GaAuMn₆C₂ in P4/mmm, #123 | SevenNet-l3i5 (machine-learned potential) | shear modulus (Hill average): 25.74 GPa | Young's modulus (Hill average): 73.54 GPa | elastic constant C11: 251.6 GPa | elastic constant C12: 138.4 GPa | elastic constant C13: 112.5 GPa | elastic constant C33: 320.0 GPa
molybdenum ditelluride, 2D form, +1.6% uniaxial strain in its plane, at right angles to a shortest lattice vector | GGA-PBEsol | mean electron effective mass: 0.54 m_e
LaTi2RuO6 in Cm | GGA-PBE | net magnetic moment: 0.30 μB/atom
Pb2RuNbO6 in P4/mmm, -2% biaxial strain in the (001) plane | GGA-PBE | density of states within about 0.2 eV of the Fermi level: 0.256 states/eV per atom | spin polarisation near the Fermi level: -45.65 % | largest spin moment on one atom: 0.830 μB | energy relative to the unstrained cell: 13.31 meV/atom | mean in-plane stress, positive in tension: -8.074 GPa
ZrNbMn in Imma, +1.6% uniaxial strain along [001], other dimensions held | GGA-PBE | net magnetic moment: 0.11 μB/atom
nickel tantalate in P1̄, #2, +2% biaxial strain in the (001) plane | GGA-PBEsol (remark: doubtful) | hole mass (harmonic mean over directions): 4.169 m_e
EuBaSi₄ in P3̄m1, #164 | PET-OMat-S (machine-learned potential) | lowest optical phonon at the zone centre (negative if imaginary): 80.39 cm⁻¹
AlGaN₂ in P4/mmm, #123 | r²SCAN (remark: without LO-TO splitting) | highest zone-center phonon frequency: 671 cm-1
Sb₂SeTe₂, 2D form, -0.8% biaxial strain in its plane | HSE06@PBE | calculated smallest direct gap: 1.202 eV
AlGa₂P₂As in P3m1, #156, +1% uniaxial strain along [1-100] | GGA-PBEsol | calculated smallest direct gap: 1.329 eV
Pb₂SnSi₃Ge₆ in P31m, #157 | LDA (remark: without LO-TO splitting) | highest zone-center phonon frequency: 354 cm-1
MoNbS₄ in P6̄m2, #187 | PBE+D3(BJ) | lattice constant a: 3.224 Å | lattice constant c: 11.95 Å | density: 4.897 g/cm³ | mean distance to the nearest neighbour: 2.432 Å | shortest distance from Nb to its first shell of neighbours: 2.448 Å | longest distance from Nb to its first shell of neighbours: 2.448 Å
Ga2AlPAs2 in Cm | PET-OMAD-S (machine-learned potential) | formation energy: -0.38 eV/atom
Nb₂CaBaO₆ in Fm3̄m, #225 | GGA-PBEsol | volume: 13.1 Å³/atom
Mo2S3Se in P3m1 | PBE+D3(BJ) | volume: 17.8 Å³/atom
B1 zirconium nitride | MS2 | formation energy: -1.88 eV/atom; vs observed: formation enthalpy -366 kJ/mol (cubic)
MoTi in Cmmm, #65 | WC | density of states within about 0.2 eV of the Fermi level: 1.174 states/eV per atom | mean Fermi velocity: 4.522 10⁵ m/s
FePt₂Co in Pmmm, #47 | MACE-MPA-0 (machine-learned potential) | lowest optical phonon at the zone centre (negative if imaginary): 84.76 cm⁻¹
cobalt(II) telluride in P6₃/mmc, #194, on the lattice of CrTe | LDA | calculated band gap: 0.00 eV
HfNbO4 in I41/a | GGA-PBEsol | calculated band gap: 0.00 eV
Zn₅S₃Se₂ in R3m, #160, +3% biaxial strain in the (10-10) plane, other dimensions held | LDA | mean distance to the nearest neighbour: 2.373 Å | shortest distance from Se to its first shell of neighbours: 2.415 Å | longest distance from Se to its first shell of neighbours: 2.476 Å
NbSiC₂ in R3m, #160 | MACE-MPA-0 (machine-learned potential) | lowest optical phonon at the zone centre (negative if imaginary): 142.4 cm⁻¹
quartz (silica) in P3₁21, #152, +1% biaxial strain in the (0001) plane | non-SCC DFTB (tight binding) | volume: 12.5 Å³/atom; vs observed: unstrained SiO2 (P3221): volume 12.57 Å³/atom (diffraction)
Nb₂Zr₄N₃ in C2/m, #12 | MACE-MPA-0 (machine-learned potential) | bulk modulus: 202 GPa